Simulation summary

Task: estimate the GGA-PBEsol result for Sb(Ge) in lanthanum indium germanide La₃In₄Ge [I4/mcm] (1 in 4).
Answer: substitutional energy -0.9 eV

Q: What does r²SCAN give for ZnBa₂SeO₆ [Fm-3m]?
A: The a is 7.979 angstrom, the density is 6.735 g/cm^3, the mean nearest-neighbour (NN) spacing is 2.068 angstrom and the average distance from Ba to its 12 nearest neighbors is 2.825 angstrom.

Q: What does GGA-PBEsol give for AcNaPo₂ [R-3m]?
A: The hole eff. mass (directional harmonic avg.) is 0.391 mₑ, the Hill-averaged shear modulus GH is 13.44 GPa, the isotropic Young's modulus in the Voigt–Reuss–Hill (VRH) scheme is 34.06 GPa, the elastic stiffness c11 is 49.91 GPa and the elastic stiffness c12 is 15.75 GPa.

Task: estimate the r²SCAN+D3(BJ) result for OsHBr₄Cl₂ [P-1].
Answer: net spin moment 0.4 Bohr magnetons per atom

Q: What does GGA-PBEsol give for a neutral K vacancy in KPbIrH6 [P3m1] (72-atom cell) (remark: doubtful: the moment doesn't fit the electron count, so bands are partly filled on this k-mesh)?
A: The total magnetic moment per cell is 0.750 μ_B and the maximum local spin moment is 0.074 μ_B.

Q: What does GGA-PBEsol give for the cesium copper sulfide CsCuS₄ [P2₁2₁2₁]?
A: The a is 5.166 angstrom, the unit-cell parameter b is 8.740 angstrom and the c-axis length is 13.53 angstrom.
As measured, it has a = 5.25, b = 8.709, c = 13.45 Å (diffraction, on the paper's own axes).

Q: What does MACE-MPA-0 (machine-learned potential) give for a neutral O vacancy in Ba2TiRuO6 [I4/mmm] (30-atom cell, from the pure elements)?
A: The defect formation energy is 3.8 eV.

Task: estimate the GGA-PBEsol result for a (100) film of ZrMo4 (about 7 Å thick ({210} on the underlying cubic axes), with Nb for the outermost Mo) (remark: doubtful).
Answer: DOS within ~0.2 eV of EF 1.016 states/eV per atom

Q: What does GGA-PBEsol give for Rh(Fe) in lithium lanthanum iron oxide LiLa₂FeO₆ [R-3] (1 in 4) (remark: not the ground state)?
A: The total magnetic moment per cell is 11 μ_B and the maximum local spin moment is 2.199 μ_B.

Q: What does GGA-PBEsol give for a (100) slab of Mg-Pd-In compound Mg₃PdIn [C2/m] (10.2 Å film)?
A: The WF is 3.5 eV.

Q: What does r²SCAN+D3(BJ) give for a sheet of PtPd2Te3Se3 [R3] (4 layers) (remark: doubtful)?
A: The WF is 4.6 eV.

Task: estimate the LDA result for a (010) slab of calcium gallium germanide Ca₃Ga₂Ge₄ [C2/m] (6.1 Å film) (remark: doubtful: it includes the strain energy of another functional's geometry).
Answer: surface energy γ 1.0 J m-2

Q: What does SevenNet-l3i5+D3(BJ) (machine-learned potential) give for a neutral C interstitial in KNbO3 [Amm2] (30-atom cell, from the pure elements)?
A: The defect formation energy is 4.7 eV.

Task: estimate the GGA-PBEsol result for Bi(Se) (site 4 of 4) in Cd₂MgSSe₂ [Cm] (1 in 12).
Answer: substitutional energy 3.2 eV

Task: estimate the vdW-DF3-opt1 result for a (010) slab of KAsF₆ [C2/m] (11.5 Å film).
Answer: electron affinity χ 4.0 eV

Task: estimate the SevenNet-l3i5 (machine-learned potential) result for Al₂Ca₂SiGeO₈F₂ [C2].
Answer: formation energy -2.9 eV per atom

Q: What does r²SCAN give for the (001) surface of CoNi2Se4 [C2/m] (15.9 Å film)?
A: The surface energy γ is 1.0 J m-2.

Q: What does BEEF-vdW give for the W-Rh compound WRh₂ [I4₁/amd] (remark: doubtful: it includes the strain energy of another functional's geometry)?
A: The formation energy is -0.2 eV per atom.

Task: estimate the PET-OMat-S (machine-learned potential) result for the Ta-Nb-Ru compound TaNb₆Ru₇ [C2/m].
Answer: wavenumber of the lowest-lying optical phonon at the Brillouin zone centre (negative if imaginary) 43.27 1/cm

Q: What does GGA-PBEsol give for a (110) slab of magnesium hafnium nitride MgHf₄N₅ [I4/m] (10.0 Å film)?
A: The calculated band gap is 0.0 eV.

Task: estimate the HISS result for the (010) surface of InAl2AsSb2 [Imm2] (6.5 Å film).
Answer: calculated band gap 0.9 eV

Q: What does PBEsol+SOC give for Ru(W) in scheelite-type WBaO₄ (25% Ru)?
A: The total magnetic moment per cell is 1.995 μ_B, the maximum local spin moment is 1.027 μ_B and the maximum absolute site-resolved orbital moment m_orb is 0.061 μ_B.

Task: estimate the GGA-PBEsol result for V(Y)[0] (14-fold site) in Mg-Y-Ir compound Mg₃Y₄Ir [P4/mmm] (32-atom cell, from the pure elements).
Answer: defect formation energy 1.7 eV

Q: What does WC give for a neutral Y interstitial in BaYB12 [P4/mmm] (28-atom cell, from the pure elements) (remark: doubtful: it includes the strain energy of another functional's geometry)?
A: The defect formation energy is 4.2 eV.